First-principles data

compound; space group; system; functional; remark; volume [Å³/atom]; experiment
Fe3CoPt4; C2/m; -; MACE-MPA-0 (machine-learned potential); -; 14; -
Ca5Au4Mg; #123; -2.4% uniaxial deformation along [001]; DFT (r2SCAN); -; 25; -
UCo4Ga; #216; -; DFT (PBEsol); -; 13; -
LaNi3PtAl6; Amm2; -; DFT (r2SCAN); -; 16; -
CaCdPH; #186; (0001) plane strained biaxially by -1%; hybrid DFT (HSE06); -; 19; -
neptunium monophosphide (NpP); #221; -; PET-OMat-S (machine-learned potential); -; 19; -
La3CuSiS7; #173; -; PET-OMat-S (machine-learned potential); -; 23; -
Na2H16SO12; #2; (001) plane strained biaxially by +0.75%; r2SCAN+D3(BJ); -; 8; unstrained Na2H16SO12 (P-1): volume 8.45 Å³/atom (293 K, diffraction)
ZrPtS4; #10; +0.5% uniaxial deformation along [001]; r2SCAN+D3(BJ); -; 21; -
InAl4P4As; Imm2; -; SevenNet-l3i5 (machine-learned potential); -; 22; -
Ba5In; #123; -; PET-OMat-S (machine-learned potential); -; 56; -
Y2Zn2In; #127; -; DFT (PBEsol); -; 22; -
Ba2RhPdSn4; #38; (100) plane strained biaxially by -3%; SevenNet-0 (machine-learned potential); doubtful: it relaxed to a cell whose proportions differ from the given one's by over 8%; 27; -
Ti2ZrMoSe8; #10; -; rVV10; -; 23; -
Hf2MoSiC4; #156; P3m1 ordering, 30% unlike pairs; PET-MAD-S 1.6 (machine-learned potential); -; 14; -
C5H3ClN2O2; P1; at 4 GPa; HSE06+D3; -; 10; C5H3ClN2O2 (P1) at ambient pressure: volume 11.50 Å³/atom (100 K, diffraction)
Hf3ZrSe3Te5; #156; 3 GPa; rev-vdW-DF2; -; 26; -
Y6N5F; C2/m; -1% biaxial strain in the (001) plane; DFT (PBEsol); -; 14; -
SrCaP4; #5; -; vdW-DF3-opt1; -; 22; -
C2N4O4Te3; #15; +1.2% uniaxial deformation along [010]; rVV10; doubtful: the cell isn't fully relaxed; 18; -
MoNb2Si3Ge3; #5; -; r2SCAN+SOC; -; 15; -
HfRh5; #65; 8 GPa; DFT (r2SCAN); -; 14; -
LiTlTe2; I-42d; -; DFT (PBEsol); -; 33; -
RhCoCdAl; #216; -; DFT (PBEsol); -; 14; -
Zr2GeC MAX phase; #194; (0001) plane strained biaxially by +1.5%; DFT (r2SCAN); -; 17; -
Hf3Ga2; P4/mbm; +2% biaxial strain in the (001) plane; PET-OMAD-S (machine-learned potential); -; 19; -
Hf2CN4; #164; (0001) plane strained biaxially by +1%; DFT (r2SCAN); -; 12; -
Y3PtCd2; #164; -; MACE-MPA-0 (machine-learned potential); -; 24; -
K2Au; #191; -; DFT (r2SCAN); -; 33; -
Ti5As3; #193; -; DFT (PBEsol); -; 15; -
Zr2MnIn; #123; -; PET-OMat-S (machine-learned potential); -; 19; -
tetragonal CHN; -; 1 GPa; r2SCAN+rVV10; -; 11; -